Calculated properties

A S_{Se} center in a sheet of MgPSe3 (1 in every 24 substituted) was studied in r2SCAN+D3(BJ), where its ionization potential (IP) equals 6.27 eV.
Within r2SCAN, the (10-10) surface plane of GaScMg [P6_3/mmc, #194] (d_slab = 4.1 Å) is found to have a calculated band gap of 0.00 eV.
Within r2SCAN, a Cd_{Au} center in AuRu2Y3 [P4/mmm, #123] (1 in every 4 substituted) is found to have a substitution energy of 1.13 eV.
As measured, SnV3 (Pm-3n) has a volume of 15.23 Å³/atom (diffraction). Within r2SCAN, A15 SnV3 [Pm-3n, #223] is found to have an average volume per atom of 15.0 Å³ per atom.
A V_{N}^0 center (site 4 of 6) in Al2ScN3 [P3m1, #156] (relative to the pure elements, supercell of 48 atoms) was studied in r2SCAN, where its formation energy E_f equals 5.39 eV.
Within PBEsol, a Cl_{O} center (site 3 of 4) in shortite Ca2Na2C3O9 (with 5.56% chlorine) is found to have a M_tot per cell of 1 Bohr magnetons and a highest spin moment of any atom of 0.204 Bohr magnetons.
Within PBEsol, a Sn_{Si}^0 center (site 3 of 3) in SnGePbSi5 [Cm, #8] (32-atom simulation cell) is found to have a density of states N(E) averaged over approximately EF ± 0.4 eV of 0.109 states/eV per atom.
A neutral Al-on-Ga antisite in In3Ga2Al2As7 [I-4m2] (28-atom cell, from the pure elements) was studied in vdW-DF-cx (remark: doubtful: it includes the strain energy of another functional's geometry), where its formation energy E_f equals -0.34 eV.
Within HSE12s, Ta3Nb3Co4Cu2 [I4/mmm] (remark: doubtful: it includes the strain energy of another functional's geometry) is found to have an energy relative to the composition-weighted average of Ta3Co2Cu and Nb3Co2Cu in their P4/mmm forms of -5.200 meV atom⁻¹.
The (10-11) surface of Ag2Cu3 [R-3m] (7.0 Å film) was studied in PET-OMat-S (machine-learned potential), where its surface energy equals 1.04 J/m2.
Within BEEF-vdW, the (11-20) surface of SrAg2Zn [R-3m] (9.1 Å film) is found to have a density of states N(E) averaged over approximately EF ± 0.2 eV of 0.400 states/eV per atom.
A (001)-oriented film of AgHfSc (~12 Å thick ({001} of the parent tetragonal lattice), outermost Sc replaced by Li) was studied in HSE06, where its density of states N(E) averaged over approximately EF ± 0.2 eV equals 0.661 states/eV per atom.
Within MACE-MPA-0 (machine-learned potential), the (100) surface plane of Ni2Pt3Co [C2/m, #12] (d_slab = 12.9 Å) is found to have a surface energy of 1.60 J/m2.
Within LDA, a V_{N}^0 center (next to 3 Y and 3 Zr) in Zr3Y5N8 [R-3m, #166] (32-atom simulation cell) is found to have a density of states N(E) averaged over approximately EF ± 0.4 eV of 0.240 states/eV per atom.
Within PBEsol+DMFT, a neutral Ti vacancy (site 1 of 2) in HfZr2Ti2N5 [I4mm] (50-atom cell) is found to have a maximum long-time d-shell magnetic moment in the paramagnetic phase of 0.155 Bohr magnetons and a max. instantaneous d moment of 1.462 Bohr magnetons.
A Cs_{Au}^0 center in AuCsTe [Pmma, #51] (24-atom simulation cell) was studied in PBEsol, where its calculated largest gap near EF equals 1.325 eV and its calculated energy gap between occupied and unoccupied states equals 1.325 eV.